According to DFT-PBEsol, AlCuF₆ in P3̄ (biaxially strained by -2.4% in the (0001) plane) (remark: doubtful) has an atomic volume of 10.8 Å3/atom. As measured, C14H18Au2Cl4N2 (C2/m) has a volume of 11.88 Å³/atom (298 K, diffraction). At the SevenNet-l3i5+D3(BJ) (machine-learned potential) level, C₁₄H₁₈Au₂Cl₄N₂ in C2/m shows an atomic volume of 10.8 Å3/atom. According to DFT-r2SCAN, CoPd₂Re in I4/mmm has an atomic volume of 13.4 Å3/atom. Measurements on unstrained C13H10N4O5 (C2) find a volume of 9.89 Å³/atom (120 K, diffraction). According to PET-MAD-S 1.6+D3(BJ) (machine-learned potential), C13H10N4O5 in C2 (+3% biaxial strain in the (010) plane) has an atomic volume of 10.1 Å3/atom. Experimentally, unstrained FeAl (Pm-3m) has a volume of 12.32 Å³/atom (diffraction). According to SevenNet-l3i5 (machine-learned potential), FeAl in Pm-3m (+2% uniaxial strain along [110]) has an atomic volume of 12.0 Å3/atom. At the r2SCAN+SOC level, Cu₅La in F4̄3m shows an atomic volume of 15.2 Å3/atom. According to PET-OMat-S (machine-learned potential), Mn₅Ru in P6̄2m has an atomic volume of 11.2 Å3/atom. At the DFT-HSE06 level, ordered SrTe₀.₂₅Se₀.₇₅ in Imma shows an atomic volume of 32.5 Å3/atom.